Calculated properties

antimony(III) selenide [Pnma], two-dimensional (2D) nanosheet, 1 layer | LDA | ionization energy: 5.42 eV [measured: Sb2Se3 (orthorhombic, Pbnm setting, Pnma): ionisation energy 5.13 eV ((100) face, XPS valence band edge and secondary electron cut-off)]
(010)-oriented CdZn2SSe2 surface [Cm], 4.1 Å film | HSE06+D3(BJ) | ionization energy: 6.53 eV
(11-20)-oriented ordered Cd0.5Zn0.5Se0.5Te0.5 surface [P3m1], 4.3 Å film | PBE | ionization energy: 5.72 eV
(10-10)-oriented Pb3S2Se surface [P-3m1], 3.7 Å film | TPSS | ionization energy: 4.26 eV
sinoite (disilicon dinitride oxide), (010) surface, 11.1 Å film | HSE06 | ionization energy: 7.51 eV
Cs2NiO2 [I4/mmm], (110) surface, 12.3 Å film | PBE+U | ionization energy: 3.57 eV
(010)-oriented magnesium metavanadate surface [C2/m], 5.2 Å film | PBE | ionization energy: 7.62 eV
(11-20)-oriented ordered In0.4Ga0.4Al0.2As surface [R3m], 6.3 Å film | PBE | ionization energy: 5.04 eV
(11-20)-oriented Al2NP surface [P3m1], 8.7 Å film | revPBE | ionization energy: 5.00 eV
(100)-oriented matlockite PbFCl surface, 10.0 Å film | HSE06@PBE | ionization energy: 6.94 eV
SnGeTe2 [Cm], (010) surface, 6.4 Å film | r2SCAN | ionization energy: 4.86 eV
GeSb2S4, neutral point defect V_Ge in a sheet, 28-atom cell | rev-vdW-DF2 (remark: doubtful) | ionization energy: 6.09 eV
SbVC2 [R3m], two-dimensional (2D) nanosheet, 1 layer | LDA (remark: doubtful) | ionization energy: 6.32 eV
(001)-oriented lead difluoride surface [P41212], 10.0 Å film | optB86b-vdW | ionization energy: 6.53 eV
(001)-oriented silver perrhenate scheelite surface, 11.6 Å film | r2SCAN | ionization energy: 7.39 eV
(010)-oriented ordered In0.4Ga0.2Al0.4As surface [Cm], 8.3 Å film | PW91 | ionization energy: 5.10 eV
LiC [Immm], (100) surface, 7.3 Å film | HSE06@PBE | ionization energy: 6.88 eV
(010)-oriented ordered Mg0.6Cd0.4O surface [Immm], 4.4 Å film | r²SCAN+D3(BJ)-ATM | ionization energy: 5.21 eV
(100)-oriented anatase-type zirconium oxide surface, 8.1 Å film | AM05 | ionization energy: 6.61 eV
(100)-oriented BaTeS2 surface [P-421m], 14.4 Å film | PW91 | ionization energy: 5.30 eV
BiSbTe3 [R3m], two-dimensional (2D) nanosheet, 1 layer | LDA+SOC | ionization energy: 5.23 eV
(11-20)-oriented Ga2CS surface [R3m], 3.5 Å film | PBE | ionization energy: 5.44 eV
(11-20)-oriented InGaAlAs3 surface [P3m1], 4.1 Å film | LDA | ionization energy: 5.53 eV
Ga2AlN3 [Immm], (010) surface, 4.2 Å film | LDA | ionization energy: 4.82 eV
ordered Hf0.5Zr0.5S2 [C2/m], two-dimensional (2D) nanosheet, 1 layer | PBEsol | ionization energy: 6.63 eV
(11-20)-oriented C2Si surface [P3m1], 8.8 Å film | r²SCAN+rVV10 | ionization energy: 5.04 eV
(001)-oriented tetragonal lanthanum niobate surface, 11.7 Å film | PBE | ionization energy: 6.92 eV
(11-20)-oriented PbSi2 surface [P3m1], 4.2 Å film | PBE | ionization energy: 4.89 eV
(10-10)-oriented wurtzite magnesia surface, 11.4 Å film | PBEsol+D3(BJ) | ionization energy: 5.50 eV [measured: MgO (Fm-3m): ionisation energy 6.7 eV (MIES)]
MoPBr [P63mc], two-dimensional (2D) nanosheet, 1 layer | LDA (remark: doubtful) | ionization energy: 6.30 eV
ReAg2Cl6 [R-3], two-dimensional (2D) nanosheet, 2 layers | r2SCAN | ionization energy: 6.71 eV
(11-20)-oriented ordered Sn0.5Ge0.25Si0.25 surface [R3m], 4.3 Å film, hydrogen-capped | RPBE | ionization energy: 4.99 eV